Computed values

Hartree-Fock predicts that SiGe (P$\bar{6}$m2) has a theoretical smallest direct gap of 6.881 eV.

GGA-PBEsol predicts that MgCdSe$_2$ (P3m1) has a theoretical smallest direct gap of 1.295 eV.

HSE predicts that vysotskite (palladium(II) sulfide) (P4$_2$/m) has a theoretical smallest direct gap of 1.086 eV. In the lab, it shows a band gap of 1.6 eV (approximate, n-type).

r²SCAN gives Sr$_2$CuInO$_3$S (P4/nmm) a theoretical smallest direct gap of 1.192 eV. In experiments on Sr2CuInO3S (P4/nmm), the band gap is 2.29 eV (powder, diffuse reflectance).

HSE predicts that Ba$_3$InO$_4$F (I4/mcm) has a theoretical smallest direct gap of 4.779 eV.

r²SCAN gives RbNa2Au3BiP (R3m) a theoretical smallest direct gap of 0.684 eV.

HSE03 gives TiSTe (P3m1) (under biaxial strain of +3.6% in the (0001) plane) (remark: doubtful: the gap is so narrow that the bands may be crossed or inverted) a theoretical smallest direct gap of 0.314 eV.

HSE12 predicts that CdAlBr5 (Immm) has a theoretical smallest direct gap of 1.710 eV.

vdW-DF-C09 predicts that MgCdZn4O6 (P3) (+1.5% biaxial strain in the (0001) plane) has a theoretical smallest direct gap of 0.990 eV.

BLYP predicts that AgLa2N2O (C2/m, monoclinic) has a theoretical smallest direct gap of 0.472 eV.

HSE gives stannite-type copper cadmium tin selenide a theoretical smallest direct gap of 0.633 eV. Experimentally, it has a band gap of 0.89 eV.

HSE06+D3 predicts that GaSF (Amm2) has a theoretical smallest direct gap of 3.906 eV.

GGA-PBEsol gives Pb$_2$SnTiO$_6$ (P4/mmm) a theoretical smallest direct gap of 1.803 eV.

HSE gives Zn$_4$P$_6$N$_{12}$S (I$\bar{4}$3m) a theoretical smallest direct gap of 6.002 eV and a hole mass (harmonic mean over directions) of 1.964 m_e.

HSE06+D3 predicts that C$_4$H$_{10}$ (P2$_1$/c) has a theoretical smallest direct gap of 8.526 eV.

DFT-LDA gives C$_8$H$_{12}$P$_4$ (P$\bar{1}$) (at 1.5 gigapascals) a theoretical smallest direct gap of 1.959 eV.